Relaxed structures from a DFT study of Sn on Mo's site in MoSe2 (P63/mmc)

They can include metastable forms and reference structures, such as a clean host or a free molecule. Learned potentials proposed many of the starting structures, and made any amorphous part.

A periodic cell (Mo37Se76Sn, charge -1, atomic moments summing to 0.9 μB), relaxed in r2SCAN+rVV10 with forces of up to 0.15 eV/Å left:
114
Lattice="-11.5687 -8.5875 0 -13.2214 5.725 0 -6.6107 0 -13.0926" pbc="T T T"
Se -16.405 -7.708 -11.487
Se -24.767 -4.775 -11.476
Se -14.872 -4.771 -11.469
Se -18.171 -4.594 -11.486
Se -9.976 -1.957 -11.502
Se -26.387 -1.932 -11.496
Se -23.114 -1.915 -11.483
Se -13.241 -1.921 -11.475
Se -19.84 -1.823 -11.506
Se -16.513 -1.838 -11.5
Se -24.803 0.928 -11.483
Se -11.637 0.922 -11.512
Se -8.408 0.863 -11.485
Se -21.501 0.974 -11.478
Se -18.177 0.982 -11.476
Se -14.873 0.963 -11.489
Se -19.835 3.82 -11.463
Se -16.48 3.786 -11.502
Se -21.451 -4.785 -11.45
Sn -18.17 -6.676 -9.818
Mo -14.749 -6.683 -9.818
Mo -26.422 -3.831 -9.818
Mo -23.119 -3.815 -9.818
Mo -13.223 -3.83 -9.818
Mo -19.852 -3.658 -9.818
Mo -16.46 -3.694 -9.818
Mo -8.348 -1.073 -9.818
Mo -24.764 -0.982 -9.818
Mo -11.595 -0.966 -9.818
Mo -21.482 -0.927 -9.818
Mo -18.179 -0.918 -9.818
Mo -14.88 -0.923 -9.817
Mo -23.176 1.895 -9.818
Mo -19.84 1.917 -9.818
Mo -16.501 1.914 -9.818
Mo -13.231 1.897 -9.818
Mo -10.066 1.855 -9.818
Mo -18.108 4.669 -9.817
Se -21.452 -4.785 -8.186
Se -14.872 -4.771 -8.167
Se -11.582 -4.798 -8.154
Se -23.115 -1.914 -8.153
Se -13.241 -1.922 -8.16
Se -8.409 0.862 -8.151
Se -21.501 0.974 -8.158
Se -18.178 0.982 -8.159
Se -19.836 3.82 -8.172
Se -13.198 3.813 -8.159
Se -16.405 -7.707 -8.147
Se -18.172 -4.594 -8.148
Se -9.976 -1.958 -8.134
Se -26.387 -1.932 -8.14
Se -19.841 -1.822 -8.129
Se -16.514 -1.838 -8.136
Se -11.637 0.922 -8.124
Se -14.873 0.963 -8.147
Se -16.48 3.785 -8.133
Se -18.177 -6.678 -4.942
Se -14.867 -6.678 -4.932
Se -11.566 -6.678 -4.923
Se -23.137 -3.813 -4.928
Se -19.833 -3.813 -4.935
Se -16.522 -3.815 -4.936
Se -13.217 -3.817 -4.929
Se -9.917 -3.819 -4.927
Se -21.487 -0.953 -4.926
Se -18.179 -0.953 -4.932
Se -14.87 -0.953 -4.93
Se -11.568 -0.954 -4.931
Se -8.263 -0.957 -4.937
Se -4.955 -0.955 -4.936
Se -19.832 1.907 -4.933
Se -16.526 1.909 -4.931
Se -13.221 1.912 -4.93
Se -9.918 1.911 -4.935
Se -14.871 4.774 -4.928
Mo -13.221 -7.633 -3.265
Mo -21.484 -4.77 -3.272
Mo -18.178 -4.769 -3.279
Mo -14.872 -4.77 -3.272
Mo -11.567 -4.77 -3.263
Mo -8.262 -4.769 -3.268
Mo -23.136 -1.908 -3.263
Mo -19.831 -1.908 -3.271
Mo -16.525 -1.908 -3.273
Mo -13.22 -1.908 -3.27
Mo -9.914 -1.908 -3.271
Mo -6.609 -1.909 -3.275
Mo -18.179 0.955 -3.272
Mo -14.873 0.955 -3.271
Mo -11.568 0.955 -3.272
Mo -8.263 0.955 -3.28
Mo -4.957 0.955 -3.278
Mo -16.526 3.818 -3.272
Mo -13.22 3.818 -3.268
Se -14.878 -6.678 -1.611
Se -11.569 -6.679 -1.601
Se -23.134 -3.819 -1.606
Se -19.828 -3.818 -1.614
Se -16.527 -3.817 -1.614
Se -13.223 -3.815 -1.607
Se -9.912 -3.813 -1.606
Se -6.608 -3.813 -1.61
Se -21.48 -0.952 -1.606
Se -18.177 -0.954 -1.613
Se -14.874 -0.953 -1.612
Se -11.566 -0.952 -1.611
Se -8.26 -0.951 -1.617
Se -4.958 -0.952 -1.616
Se -16.527 1.909 -1.612
Se -13.22 1.908 -1.609
Se -9.913 1.908 -1.616
Se -6.611 1.91 -1.62
Se -14.875 4.77 -1.607

A periodic cell (Mo37Se76Sn, charge +1, atomic moments summing to 0.9 μB), relaxed in r2SCAN+rVV10:
114
Lattice="-11.5687 -8.5875 0 -13.2214 5.725 0 -6.6107 0 -13.0926" pbc="T T T"
Se -16.401 -7.735 -11.498
Se -24.795 -4.784 -11.48
Se -21.501 -4.781 -11.465
Se -14.904 -4.787 -11.459
Se -18.207 -4.604 -11.498
Se -9.993 -1.961 -11.505
Se -26.396 -1.944 -11.504
Se -23.144 -1.915 -11.484
Se -16.536 -1.85 -11.508
Se -13.253 -1.928 -11.48
Se -19.865 -1.843 -11.504
Se -24.819 0.932 -11.484
Se -14.894 0.945 -11.485
Se -11.652 0.924 -11.506
Se -8.426 0.863 -11.492
Se -21.517 0.959 -11.486
Se -18.206 0.963 -11.478
Se -19.858 3.815 -11.463
Se -16.497 3.763 -11.507
Sn -18.185 -6.677 -9.815
Mo -14.758 -6.726 -9.817
Mo -26.448 -3.841 -9.817
Mo -23.156 -3.818 -9.818
Mo -13.241 -3.831 -9.818
Mo -19.905 -3.689 -9.818
Mo -16.51 -3.688 -9.817
Mo -8.384 -1.067 -9.818
Mo -24.791 -0.972 -9.818
Mo -14.895 -0.951 -9.818
Mo -11.61 -0.97 -9.818
Mo -21.508 -0.935 -9.818
Mo -18.197 -0.942 -9.818
Mo -23.18 1.888 -9.818
Mo -19.866 1.899 -9.818
Mo -16.534 1.892 -9.817
Mo -13.252 1.892 -9.818
Mo -10.073 1.877 -9.818
Mo -18.109 4.651 -9.817
Se -21.501 -4.781 -8.171
Se -14.903 -4.787 -8.175
Se -11.597 -4.793 -8.152
Se -23.143 -1.915 -8.151
Se -13.253 -1.928 -8.155
Se -14.893 0.945 -8.15
Se -21.517 0.959 -8.15
Se -18.206 0.963 -8.157
Se -19.858 3.815 -8.172
Se -13.226 3.803 -8.155
Se -16.401 -7.736 -8.136
Se -18.207 -4.604 -8.136
Se -9.993 -1.961 -8.13
Se -26.396 -1.943 -8.131
Se -16.536 -1.85 -8.127
Se -19.866 -1.843 -8.132
Se -11.652 0.924 -8.13
Se -8.427 0.863 -8.142
Se -16.497 3.763 -8.127
Se -18.177 -6.678 -4.938
Se -14.87 -6.678 -4.93
Se -11.567 -6.678 -4.925
Se -23.137 -3.815 -4.929
Se -19.833 -3.814 -4.932
Se -16.523 -3.815 -4.932
Se -13.219 -3.817 -4.928
Se -9.916 -3.817 -4.928
Se -21.485 -0.954 -4.928
Se -18.178 -0.953 -4.93
Se -14.872 -0.953 -4.929
Se -11.569 -0.954 -4.93
Se -8.263 -0.955 -4.935
Se -4.956 -0.956 -4.932
Se -19.831 1.909 -4.932
Se -16.526 1.909 -4.93
Se -13.222 1.911 -4.93
Se -9.917 1.91 -4.933
Se -14.873 4.773 -4.927
Mo -13.22 -7.632 -3.267
Mo -21.484 -4.769 -3.273
Mo -18.177 -4.77 -3.276
Mo -14.872 -4.77 -3.271
Mo -11.567 -4.77 -3.267
Mo -8.261 -4.77 -3.272
Mo -23.135 -1.907 -3.267
Mo -19.83 -1.907 -3.272
Mo -16.525 -1.908 -3.272
Mo -13.22 -1.908 -3.271
Mo -9.914 -1.907 -3.273
Mo -6.61 -1.908 -3.274
Mo -18.178 0.955 -3.273
Mo -14.873 0.955 -3.271
Mo -11.568 0.956 -3.273
Mo -8.262 0.955 -3.278
Mo -4.956 0.955 -3.276
Mo -16.526 3.817 -3.271
Mo -13.22 3.818 -3.271
Se -14.876 -6.678 -1.612
Se -11.567 -6.678 -1.606
Se -23.136 -3.818 -1.611
Se -19.83 -3.817 -1.616
Se -16.526 -3.817 -1.614
Se -13.222 -3.815 -1.611
Se -9.912 -3.814 -1.612
Se -6.61 -3.816 -1.614
Se -21.481 -0.952 -1.611
Se -18.177 -0.953 -1.614
Se -14.874 -0.953 -1.613
Se -11.567 -0.952 -1.614
Se -8.262 -0.952 -1.617
Se -4.958 -0.953 -1.616
Se -16.526 1.909 -1.614
Se -13.22 1.91 -1.612
Se -9.914 1.908 -1.617
Se -6.611 1.909 -1.619
Se -14.874 4.77 -1.61

A periodic cell (Mo17Se36Sn, charge +2), relaxed in HSE06 with forces of up to 0.11 eV/Å left:
54
Lattice="9.916 0 0 4.958 8.5875 0 0 0 13.0926" pbc="T T T"
Se 8.292 6.701 1.51
Se 1.806 0.82 1.598
Se 4.967 0.919 1.554
Se 8.158 0.885 1.611
Se 6.619 3.809 1.637
Se 9.882 4.022 1.598
Se 4.955 6.68 1.635
Se 11.548 6.711 1.551
Se 3.266 3.79 1.652
Mo 3.448 1.838 3.268
Mo 6.487 1.871 3.257
Sn 9.978 1.951 3.255
Mo 4.949 4.763 3.264
Mo 11.588 4.937 3.258
Mo 8.177 4.951 3.264
Mo 6.716 7.468 3.262
Mo 13.135 7.534 3.27
Mo 9.905 7.628 3.263
Se 1.8 0.823 4.926
Se 8.162 0.89 4.912
Se 3.262 3.795 4.875
Se 6.618 3.808 4.889
Se 9.883 4.021 4.922
Se 4.956 6.681 4.894
Se 4.972 0.921 4.973
Se 8.294 6.697 5.017
Se 11.543 6.708 4.976
Se 3.304 1.906 8.167
Se 6.609 1.907 8.167
Se 9.917 1.908 8.166
Se 4.954 4.768 8.166
Se 8.26 4.768 8.169
Se 11.57 4.769 8.166
Se 6.609 7.632 8.171
Se 9.918 7.637 8.17
Se 13.221 7.632 8.168
Mo 1.657 0.957 9.802
Mo 4.96 0.96 9.801
Mo 8.27 0.959 9.801
Mo 3.309 3.819 9.801
Mo 6.612 3.818 9.801
Mo 9.92 3.82 9.8
Mo 4.959 6.68 9.801
Mo 8.269 6.684 9.801
Mo 11.574 6.679 9.8
Se 3.305 1.908 11.437
Se 6.609 1.907 11.434
Se 9.917 1.908 11.436
Se 4.954 4.767 11.436
Se 8.262 4.768 11.431
Se 11.568 4.769 11.435
Se 6.608 7.63 11.434
Se 9.92 7.632 11.432
Se 13.22 7.63 11.435

A periodic cell (Mo17Se36Sn, charge +1, net moment 1 μB), relaxed in HSE06:
54
Lattice="9.916 0 0 4.958 8.5875 0 0 0 13.0926" pbc="T T T"
Se 8.287 6.697 1.536
Se 1.781 0.833 1.603
Se 4.957 0.932 1.588
Se 8.158 0.887 1.615
Se 6.607 3.811 1.645
Se 9.878 3.994 1.607
Se 4.951 6.69 1.638
Se 11.544 6.699 1.577
Se 3.285 3.809 1.659
Mo 3.409 1.865 3.271
Mo 6.507 1.883 3.271
Sn 9.966 1.944 3.276
Mo 4.955 4.785 3.271
Mo 8.195 4.928 3.272
Mo 11.577 4.901 3.271
Mo 6.706 7.492 3.271
Mo 13.142 7.547 3.272
Mo 9.897 7.625 3.271
Se 1.784 0.831 4.941
Se 8.155 0.886 4.93
Se 3.285 3.808 4.884
Se 6.608 3.811 4.897
Se 9.879 3.996 4.939
Se 4.952 6.689 4.905
Se 4.958 0.932 4.954
Se 8.287 6.697 5.006
Se 11.544 6.698 4.965
Se 3.305 1.909 8.181
Se 6.61 1.908 8.181
Se 9.916 1.908 8.179
Se 4.956 4.77 8.18
Se 8.261 4.77 8.182
Se 11.569 4.77 8.18
Se 6.608 7.633 8.184
Se 9.917 7.636 8.184
Se 13.221 7.634 8.181
Mo 1.657 0.959 9.816
Mo 4.962 0.961 9.816
Mo 8.268 0.959 9.815
Mo 3.309 3.82 9.815
Mo 6.612 3.821 9.815
Mo 9.92 3.821 9.814
Mo 4.961 6.681 9.816
Mo 8.267 6.683 9.815
Mo 11.575 6.683 9.815
Se 8.261 4.769 11.447
Se 11.569 4.771 11.45
Se 6.609 7.633 11.449
Se 9.918 7.634 11.447
Se 13.221 7.633 11.45
Se 3.305 1.909 11.451
Se 6.611 1.908 11.451
Se 9.916 1.909 11.451
Se 4.956 4.769 11.451

A periodic cell (Mo17Se36Sn, net moment 2 μB), relaxed in HSE06:
54
Lattice="9.916 0 0 4.958 8.5875 0 0 0 13.0926" pbc="T T T"
Se 1.781 0.859 1.608
Se 4.97 0.932 1.57
Se 8.158 0.892 1.622
Se 9.899 3.986 1.605
Se 4.958 6.678 1.647
Se 8.291 6.702 1.568
Se 11.554 6.708 1.572
Se 3.281 3.804 1.664
Se 6.615 3.815 1.65
Mo 3.43 1.851 3.27
Mo 6.496 1.881 3.269
Sn 9.955 1.944 3.27
Mo 4.955 4.767 3.27
Mo 8.217 4.902 3.27
Mo 11.582 4.912 3.269
Mo 6.69 7.529 3.27
Mo 13.15 7.545 3.27
Mo 9.922 7.642 3.27
Se 1.782 0.858 4.931
Se 8.159 0.891 4.918
Se 3.28 3.804 4.875
Se 6.616 3.814 4.888
Se 9.899 3.985 4.935
Se 4.958 6.678 4.893
Se 4.971 0.931 4.97
Se 8.291 6.701 4.971
Se 11.554 6.707 4.967
Se 3.305 1.908 8.18
Se 6.611 1.908 8.18
Se 9.916 1.908 8.179
Se 4.956 4.769 8.179
Se 8.261 4.77 8.181
Se 11.569 4.77 8.18
Se 6.608 7.632 8.182
Se 9.916 7.635 8.183
Se 13.222 7.634 8.18
Mo 1.656 0.958 9.816
Mo 4.962 0.96 9.817
Mo 8.268 0.958 9.816
Mo 3.309 3.82 9.816
Mo 6.613 3.82 9.816
Mo 9.92 3.821 9.816
Mo 4.961 6.681 9.816
Mo 8.266 6.683 9.816
Mo 11.574 6.683 9.816
Se 9.917 7.633 11.449
Se 3.304 1.908 11.453
Se 6.612 1.908 11.453
Se 9.916 1.908 11.453
Se 4.956 4.769 11.453
Se 8.261 4.769 11.45
Se 11.569 4.771 11.451
Se 6.609 7.632 11.451
Se 13.222 7.633 11.452

A periodic cell (Mo17Se36Sn, charge -1, net moment 1 μB), relaxed in HSE06:
54
Lattice="9.916 0 0 4.958 8.5875 0 0 0 13.0926" pbc="T T T"
Se 1.767 0.853 1.601
Se 4.95 0.94 1.596
Se 8.161 0.893 1.64
Se 6.606 3.817 1.648
Se 9.884 3.964 1.6
Se 8.288 6.691 1.57
Se 11.542 6.684 1.591
Se 3.296 3.818 1.656
Se 4.95 6.693 1.656
Mo 3.393 1.891 3.272
Mo 6.503 1.895 3.271
Sn 9.995 1.961 3.273
Mo 4.955 4.774 3.272
Mo 8.209 4.891 3.271
Mo 11.588 4.864 3.271
Mo 6.705 7.53 3.272
Mo 9.9 7.622 3.272
Mo 13.132 7.553 3.272
Se 1.77 0.851 4.944
Se 4.951 0.939 4.948
Se 8.161 0.892 4.905
Se 3.295 3.818 4.888
Se 6.606 3.816 4.894
Se 9.884 3.964 4.944
Se 4.95 6.692 4.889
Se 8.289 6.69 4.973
Se 11.542 6.683 4.952
Se 3.304 1.909 8.178
Se 6.611 1.908 8.177
Se 9.915 1.909 8.177
Se 4.956 4.771 8.177
Se 8.261 4.77 8.179
Se 11.568 4.77 8.177
Se 6.608 7.632 8.179
Se 9.916 7.635 8.18
Se 13.221 7.635 8.177
Mo 1.656 0.958 9.815
Mo 4.961 0.96 9.816
Mo 8.267 0.958 9.815
Mo 3.308 3.82 9.815
Mo 6.612 3.82 9.815
Mo 9.919 3.821 9.815
Mo 4.96 6.682 9.815
Mo 8.265 6.683 9.815
Mo 11.573 6.682 9.815
Se 3.304 1.908 11.453
Se 6.611 1.907 11.454
Se 9.916 1.908 11.453
Se 4.956 4.77 11.454
Se 8.261 4.769 11.451
Se 11.568 4.77 11.452
Se 6.609 7.633 11.452
Se 9.917 7.633 11.451
Se 13.22 7.634 11.453

A periodic cell (Mo17Se36Sn, charge +2), relaxed in DD-RSH-CAM:
54
Lattice="9.916 0 0 4.958 8.5875 0 0 0 13.0926" pbc="T T T"
Se 8.291 6.701 1.509
Se 1.808 0.816 1.591
Se 4.966 0.921 1.558
Se 8.158 0.884 1.607
Se 3.269 3.791 1.649
Se 6.618 3.81 1.634
Se 9.879 4.025 1.59
Se 4.956 6.679 1.632
Se 11.55 6.709 1.555
Mo 3.44 1.841 3.269
Mo 6.492 1.874 3.255
Sn 9.981 1.953 3.255
Mo 4.95 4.764 3.264
Mo 11.586 4.928 3.258
Mo 8.177 4.95 3.264
Mo 6.716 7.469 3.262
Mo 13.141 7.536 3.272
Mo 9.903 7.627 3.263
Se 1.802 0.819 4.933
Se 8.161 0.889 4.916
Se 3.264 3.798 4.877
Se 6.617 3.809 4.892
Se 9.88 4.024 4.929
Se 4.957 6.68 4.896
Se 4.972 0.924 4.968
Se 8.294 6.696 5.017
Se 11.544 6.707 4.972
Se 3.304 1.906 8.166
Se 6.608 1.907 8.166
Se 9.917 1.908 8.165
Se 4.953 4.768 8.166
Se 8.26 4.768 8.169
Se 11.57 4.768 8.165
Se 6.608 7.632 8.171
Se 9.918 7.637 8.17
Se 13.22 7.632 8.168
Mo 1.658 0.956 9.801
Mo 4.959 0.961 9.801
Mo 8.272 0.96 9.801
Mo 3.31 3.82 9.801
Mo 6.612 3.817 9.801
Mo 9.92 3.821 9.8
Mo 4.958 6.681 9.8
Mo 8.27 6.684 9.801
Mo 11.574 6.678 9.8
Se 3.304 1.908 11.437
Se 6.609 1.906 11.434
Se 9.917 1.908 11.437
Se 4.954 4.766 11.436
Se 8.261 4.768 11.431
Se 11.568 4.769 11.435
Se 6.607 7.63 11.434
Se 9.921 7.632 11.431
Se 13.22 7.63 11.435

A periodic cell (Mo17Se36Sn, charge +1, net moment 1 μB), relaxed in DD-RSH-CAM:
54
Lattice="9.916 0 0 4.958 8.5875 0 0 0 13.0926" pbc="T T T"
Se 8.287 6.697 1.535
Se 1.785 0.83 1.596
Se 4.958 0.933 1.587
Se 8.156 0.886 1.608
Se 6.607 3.812 1.643
Se 9.877 3.999 1.599
Se 4.951 6.689 1.635
Se 11.545 6.7 1.576
Se 3.284 3.808 1.657
Mo 3.408 1.864 3.271
Mo 6.509 1.884 3.271
Sn 9.967 1.945 3.276
Mo 4.954 4.784 3.271
Mo 8.195 4.927 3.272
Mo 11.575 4.9 3.271
Mo 6.704 7.493 3.27
Mo 13.144 7.549 3.272
Mo 9.897 7.625 3.271
Se 1.788 0.828 4.948
Se 8.154 0.885 4.937
Se 3.285 3.807 4.885
Se 6.607 3.811 4.899
Se 9.877 4.001 4.946
Se 4.952 6.688 4.908
Se 4.959 0.932 4.955
Se 8.287 6.697 5.007
Se 11.545 6.699 4.966
Se 3.305 1.909 8.18
Se 6.61 1.908 8.18
Se 9.916 1.908 8.178
Se 4.956 4.77 8.179
Se 8.261 4.77 8.181
Se 11.569 4.77 8.179
Se 6.608 7.633 8.183
Se 9.917 7.636 8.183
Se 13.221 7.633 8.18
Mo 1.657 0.959 9.816
Mo 4.962 0.961 9.816
Mo 8.269 0.959 9.815
Mo 3.309 3.821 9.815
Mo 6.612 3.821 9.815
Mo 9.92 3.821 9.814
Mo 4.961 6.681 9.816
Mo 8.267 6.683 9.815
Mo 11.575 6.683 9.815
Se 8.261 4.769 11.448
Se 6.608 7.632 11.45
Se 9.918 7.634 11.448
Se 3.305 1.909 11.452
Se 6.611 1.908 11.451
Se 9.916 1.909 11.452
Se 4.956 4.769 11.452
Se 11.568 4.771 11.451
Se 13.221 7.633 11.451

A periodic cell (Mo17Se36Sn, net moment 2 μB), relaxed in DD-RSH-CAM:
54
Lattice="9.916 0 0 4.958 8.5875 0 0 0 13.0926" pbc="T T T"
Se 1.784 0.857 1.601
Se 4.97 0.932 1.568
Se 8.156 0.89 1.615
Se 6.615 3.814 1.648
Se 9.899 3.99 1.598
Se 4.957 6.678 1.645
Se 8.29 6.702 1.567
Se 11.555 6.709 1.571
Se 3.28 3.803 1.664
Mo 3.429 1.849 3.27
Mo 6.498 1.881 3.269
Sn 9.956 1.945 3.27
Mo 4.956 4.768 3.27
Mo 8.218 4.901 3.27
Mo 11.58 4.912 3.269
Mo 6.689 7.53 3.27
Mo 13.152 7.547 3.27
Mo 9.921 7.642 3.27
Se 1.785 0.856 4.938
Se 8.156 0.889 4.924
Se 3.28 3.803 4.875
Se 6.616 3.813 4.89
Se 9.899 3.989 4.942
Se 4.957 6.678 4.896
Se 4.971 0.931 4.971
Se 8.291 6.701 4.972
Se 11.555 6.707 4.968
Se 3.305 1.908 8.18
Se 6.611 1.908 8.179
Se 9.916 1.908 8.178
Se 4.956 4.769 8.178
Se 8.261 4.769 8.18
Se 11.568 4.77 8.179
Se 6.608 7.632 8.181
Se 9.916 7.635 8.182
Se 13.222 7.634 8.179
Mo 1.656 0.958 9.816
Mo 4.962 0.96 9.817
Mo 8.268 0.959 9.816
Mo 3.309 3.82 9.816
Mo 6.613 3.82 9.816
Mo 9.92 3.821 9.816
Mo 4.961 6.681 9.816
Mo 8.266 6.683 9.816
Mo 11.575 6.683 9.816
Se 9.917 7.633 11.45
Se 3.304 1.908 11.454
Se 6.612 1.908 11.453
Se 9.916 1.908 11.454
Se 4.956 4.769 11.454
Se 8.261 4.769 11.451
Se 11.569 4.77 11.452
Se 6.608 7.632 11.452
Se 13.222 7.633 11.453

A periodic cell (Mo17Se36Sn, charge -1, net moment 1 μB), relaxed in DD-RSH-CAM:
54
Lattice="9.916 0 0 4.958 8.5875 0 0 0 13.0926" pbc="T T T"
Se 1.771 0.85 1.593
Se 4.952 0.939 1.592
Se 8.161 0.892 1.633
Se 6.605 3.816 1.647
Se 9.884 3.969 1.593
Se 8.288 6.692 1.569
Se 11.542 6.687 1.587
Se 3.292 3.816 1.657
Se 4.949 6.693 1.655
Mo 3.397 1.883 3.272
Mo 6.505 1.892 3.271
Sn 9.996 1.962 3.273
Mo 4.954 4.775 3.272
Mo 8.21 4.891 3.271
Mo 11.583 4.872 3.271
Mo 6.704 7.532 3.272
Mo 9.901 7.621 3.271
Mo 13.131 7.555 3.272
Se 8.161 0.891 4.911
Se 3.292 3.816 4.886
Se 6.606 3.815 4.895
Se 4.949 6.692 4.89
Se 1.774 0.849 4.952
Se 4.953 0.938 4.951
Se 9.884 3.968 4.951
Se 8.288 6.691 4.974
Se 11.542 6.686 4.956
Se 3.304 1.908 8.177
Se 6.611 1.907 8.176
Se 9.915 1.908 8.176
Se 4.956 4.771 8.175
Se 8.261 4.769 8.178
Se 11.568 4.77 8.176
Se 6.607 7.632 8.178
Se 9.915 7.635 8.179
Se 13.22 7.635 8.176
Mo 1.656 0.958 9.815
Mo 4.962 0.96 9.816
Mo 8.267 0.958 9.815
Mo 3.308 3.82 9.815
Mo 6.612 3.82 9.815
Mo 9.919 3.821 9.815
Mo 4.96 6.682 9.815
Mo 8.265 6.683 9.815
Mo 11.574 6.682 9.815
Se 3.304 1.908 11.454
Se 6.611 1.907 11.455
Se 9.915 1.908 11.454
Se 4.956 4.77 11.455
Se 8.261 4.769 11.452
Se 11.568 4.77 11.453
Se 6.608 7.633 11.453
Se 9.917 7.633 11.451
Se 13.22 7.635 11.454

A periodic cell (Mo17Se36Sn, charge -2), relaxed in HSE06:
54
Lattice="9.916 0 0 4.958 8.5875 0 0 0 13.0926" pbc="T T T"
Se 1.772 0.868 1.602
Se 4.983 0.944 1.577
Se 8.187 0.906 1.622
Se 9.905 3.973 1.599
Se 8.297 6.704 1.601
Se 11.572 6.711 1.582
Se 3.292 3.809 1.664
Se 6.621 3.828 1.651
Se 4.972 6.675 1.652
Mo 3.424 1.861 3.273
Mo 6.514 1.896 3.271
Sn 9.974 1.949 3.274
Mo 4.961 4.769 3.272
Mo 8.244 4.878 3.271
Mo 11.586 4.896 3.272
Mo 6.686 7.559 3.274
Mo 9.936 7.647 3.272
Mo 13.17 7.554 3.274
Se 1.775 0.865 4.945
Se 8.187 0.904 4.925
Se 3.291 3.81 4.881
Se 6.622 3.828 4.891
Se 9.904 3.971 4.946
Se 4.972 6.674 4.896
Se 8.298 6.703 4.944
Se 4.984 0.944 4.967
Se 11.572 6.71 4.963
Se 3.318 1.915 8.179
Se 6.626 1.915 8.178
Se 9.929 1.917 8.179
Se 4.969 4.777 8.177
Se 8.275 4.777 8.18
Se 11.581 4.778 8.179
Se 6.621 7.639 8.18
Se 9.929 7.642 8.181
Se 13.235 7.643 8.178
Mo 1.669 0.963 9.818
Mo 4.974 0.967 9.819
Mo 8.28 0.965 9.819
Mo 3.32 3.826 9.819
Mo 6.625 3.826 9.819
Mo 9.931 3.829 9.82
Mo 4.972 6.688 9.819
Mo 8.277 6.689 9.819
Mo 11.587 6.69 9.818
Se 3.317 1.915 11.459
Se 6.626 1.915 11.46
Se 9.93 1.916 11.458
Se 4.97 4.777 11.461
Se 8.273 4.777 11.457
Se 11.582 4.779 11.458
Se 6.622 7.641 11.458
Se 9.93 7.641 11.456
Se 13.235 7.643 11.459

A periodic cell (Mo17Se36Sn, charge -2), relaxed in DD-RSH-CAM:
54
Lattice="9.916 0 0 4.958 8.5875 0 0 0 13.0926" pbc="T T T"
Se 1.771 0.871 1.608
Se 4.98 0.948 1.583
Se 8.188 0.908 1.632
Se 6.618 3.832 1.649
Se 9.906 3.97 1.604
Se 4.974 6.673 1.65
Se 8.296 6.703 1.61
Se 11.574 6.707 1.589
Se 3.298 3.813 1.658
Mo 3.416 1.876 3.273
Mo 6.514 1.907 3.272
Sn 9.977 1.95 3.275
Mo 4.958 4.768 3.272
Mo 8.239 4.865 3.271
Mo 11.593 4.88 3.272
Mo 13.179 7.549 3.274
Mo 6.674 7.56 3.274
Mo 9.936 7.648 3.272
Se 1.775 0.868 4.94
Se 8.187 0.905 4.915
Se 3.297 3.814 4.886
Se 6.62 3.832 4.893
Se 9.906 3.968 4.94
Se 4.974 6.671 4.898
Se 8.297 6.701 4.934
Se 4.981 0.948 4.961
Se 11.574 6.705 4.955
Se 3.318 1.915 8.178
Se 6.625 1.914 8.178
Se 9.928 1.917 8.178
Se 4.969 4.777 8.177
Se 8.275 4.777 8.179
Se 11.58 4.778 8.178
Se 6.621 7.639 8.179
Se 9.929 7.642 8.181
Se 13.235 7.643 8.177
Mo 1.669 0.964 9.818
Mo 4.975 0.967 9.819
Mo 8.28 0.965 9.819
Mo 3.321 3.827 9.819
Mo 6.626 3.827 9.819
Mo 9.932 3.829 9.82
Mo 4.973 6.689 9.819
Mo 8.278 6.69 9.819
Mo 11.587 6.69 9.818
Se 3.316 1.914 11.46
Se 6.625 1.915 11.461
Se 9.929 1.915 11.459
Se 4.969 4.776 11.461
Se 8.273 4.777 11.458
Se 11.581 4.778 11.459
Se 6.621 7.641 11.459
Se 9.929 7.64 11.457
Se 13.234 7.643 11.459
